Experiment gives unstrained Ba2CdB6O12 (R-3) a band gap of 4.59 eV (powder, UV-vis-NIR diffuse reflectance). Within DFT (PBEsol), Ba2CdB6O12 (space group R-3) (on the lattice of Ba2CoB6O12) is found to have a calculated energy gap of 4.64 eV.
TiHf2VO8 (space group P2) (on the lattice of TiHf2NbO8) was studied in DFT (PBEsol), where its calculated energy gap equals 0.00 eV.
In experiments on unstrained TiLaKO4 (P4/nmm), the band gap is 4.09 eV (powder). TiLaKO₄ (space group No. 129) (biaxially strained by -0.8% in the (001) plane) was studied in HSE06 hybrid DFT, where its calculated energy gap equals 4.12 eV.
Within AM05, ordered Hf₀.₅Zr₀.₅N (space group No. 187) (+1% strain along [11̄00], no Poisson relaxation) is found to have a calculated energy gap of 0.00 eV.